formula & symmetry & system & method & remark & result & experiment \\
\hline
Po3Sr & C2/m & - & r2SCAN & - & E_f -0.77 eV per atom & - \\
Y4C3 (yttrium carbide) & I-43d & (310) surface & r2SCAN & may be polar & surface formation energy 1.43 J/m2 & - \\
TiSn7O16 (titanium tin oxide) & Immm & - & r2SCAN & - & E_f -2.04 eV per atom & - \\
Tl2HgCdO4 (thallium mercury cadmium oxide) & P4/mmm & - & r2SCAN & - & calculated bandgap energy 0.00 eV & - \\
Be4MoO7 & F-43m & - & r2SCAN & - & mean atomic volume 9.1 A^3/atom & - \\
Ti4VC5 (titanium vanadium carbide) & I4/m & (001) surface & r2SCAN & - & surface formation energy 1.59 J/m2 & - \\
BCAO & R-3 & - & r2SCAN+U & - & modulus of rigidity (G) 41 GPa; elastic modulus (E) 102 GPa & - \\
MnCo3 intermetallic & Fm-3m & - & r2SCAN & - & highest magnetic moment on any atom 3.36 μ_B; magnetic polarization J 2.30 T; abs(P(E_F)) 55 %; energy advantage of parallel spin alignment over the best alternative arrangement 200 meV per magnetic atom & Co0.75Mn0.25 (alloy, Fm-3m): ordered moment = 0.6 μB (for Co, average moment), saturation moment per atom = 0.5 μB (magnetisation) \\
As2PdTe2 & R-3m & - & rev-vdW-DF2 & - & D_calc 7.21 g/cc; decomposition energy (negative if stable) 32 meV atom⁻¹; electronic DOS g(E_F) 0.42 per eV per atom & - \\
COZr2 & C2/c & - & r2SCAN & - & relative spread of the superconducting gap Δ_k across the Fermi surface in r2SCAN 63 %; ξ_clean (r²SCAN) 224 nm; clean-limit London penetration depth (r2SCAN) 49 nm; electron–phonon coupling constant times mean square phonon energy in r2SCAN 782 meV²; ω_log 30.6 meV & - \\
KCu3O4 (potassium copper oxide) & P4/mmm & - & r2SCAN+U & - & calculated min. direct gap 1.43 eV & - \\
BaAu6In4 intermetallic & P-6 & - & r2SCAN & - & D_calc 11.97 g/cc; decomposition energy (negative if stable) 34 meV atom⁻¹; cohesive energy E_c 3.34 eV per atom; electronic DOS g(E_F) 0.44 per eV per atom & - \\
AlSe2O5F & P2/c & - & HSE06 & - & calculated min. direct gap 5.96 eV; calculated electronic band gap E_g with SOC included 5.91 eV & - \\
FeCo5Ga4 intermetallic & P4/mmm & - & r2SCAN & - & width of the hyperbolic energy window 0.00 eV; C* 2; L* 77; redness (a*) -2; b* color value (+ yellow, − blue) 1; lowest of the three principal plasma energies 2.29 eV & - \\
Dy2Au2In & P4/mbm & - & r2SCAN & - & modulus of rigidity (G) 36 GPa; elastic modulus (E) 95 GPa & - \\
zinc monoantimonide & Pnnm & - & r2SCAN & - & D_calc 6.06 g/cc; cohesive energy E_c 2.08 eV per atom & ZnSb (Pbca): density = 6.38 g/cm³ \\